When KBaB5O9 (P21/c) is measured, the volume is 12.29 Å³/atom (296 K, diffraction).
Task: estimate the RPBE result for monoclinic KBaB5O9 [P2_1/c, monoclinic].
Answer: mean atomic volume 13.7 Å3/atom

Measurements on IrO2 (P42/mnm) find a formation enthalpy of -242 kJ/mol.
Task: estimate the revPBE+D3 result for tetragonal iridium oxide [P4_2/mnm, tetragonal].
Answer: E_form -0.64 eV per atom

In experiments on K2S (Fm-3m), a = 7.39 Å (fluorite, X-ray diffraction).
Task: estimate the r2SCAN-L result for cubic potassium sulfide [Fm-3m, cubic].
Answer: cell length a 7.359 angstrom

In the lab, Be2SiO4 (R-3) shows a static permittivity of 6.21 (phenakite).
Q: What does HSEsol give for phenacite (beryllium silicate)?
A: The εs is 5.8.

In experiments on Mg2Ge (Fm-3m), the shear modulus is 46.8 GPa (Voigt average from measured stiffnesses), the C11 is 117.9 GPa (sound velocities) and the C12 is 23 GPa (sound velocities).
Task: estimate the r2SCANh result for antifluorite magnesium germanide [Fm-3m, cubic].
Answer: G (polycrystalline average) 51.0 GPa, effective isotropic Young modulus Y 118 GPa, ν (polycrystalline) 0.156, single-crystal elastic constant C11 127 GPa, single-crystal elastic constant C12 22.0 GPa and single-crystal elastic constant C13 22.0 GPa

Q: What does HSEsol give for orthorhombic Rb2CuVS4 [Fddd, orthorhombic]?
A: The E_form is -1.15 eV per atom.

Measurements on BiTeI (P-3m1) find a band gap of 0.38 eV.
Q: What does PBE0 give for BiTeI [P3m1]?
A: The calculated lowest direct bandgap is 2.56 eV.

Measurements on RuO2 (phase not stated) find a band gap of 0 eV (metallic, no gap).
Q: What does RPBE give for cubic ruthenium dioxide [Pa-3, cubic]?
A: The calculated electronic band gap is 0.00 eV.